RuNiAl2 in P4mm, +1% uniaxial strain along [001]
functional: RPBE
mean atomic volume: 13 Å³ per atom

PtSiCSn in P3m1, at 12 GPa
functional: PET-OMat-S (machine-learned potential)
mean atomic volume: 15 Å³ per atom

rocksalt NY in Fm-3m, -1.6% isotropic strain within the (001) plane
functional: r2SCAN meta-GGA
mean atomic volume: 14 Å³ per atom
experiment: unstrained NY (Fm-3m): volume 14.50 Å³/atom (diffraction)

orthorhombic NiSi in Pnma, under uniaxial strain of +2.4% in the [001] direction
functional: DFT-LDA
mean atomic volume: 12 Å³ per atom
experiment: unstrained NiSi (Pnma): volume 12.10 Å³/atom (diffraction)

cinnabar-type CdTe in P3<sub>1</sub>21
functional: MACE-MPA-0 (machine-learned potential)
mean atomic volume: 32 Å³ per atom
experiment: CdTe (F-43m): volume 34.01 Å³/atom (diffraction)

Sn2GePb2 in R3m
functional: MACE-MPA-0 (machine-learned potential)
mean atomic volume: 36 Å³ per atom

B2 MgTl in Pm-3m, +0.75% biaxial strain in the (001) plane
functional: DFT (PBEsol)
mean atomic volume: 24 Å³ per atom
experiment: unstrained MgTl (Pm-3m): volume 23.88 Å³/atom (diffraction)

SSeZn<sub>2</sub> in P3m1
functional: DFT (PBEsol)
mean atomic volume: 21 Å³ per atom